First-principles data

Task: estimate the HSE06 result for tetragonal Sc₂HfIn₃ (P4/mmm, tetragonal).
Answer: calculated VBM–CBM gap 0.00 eV

Q: What does SCAN0 give for InGaN2 (P-4m2)?
A: The calculated VBM–CBM gap is 2.23 eV.
In experiments on In0.5Ga0.5N (alloy, wurtzite, P63mc), the band gap is 1.75 eV (film, 295 K, optical absorption).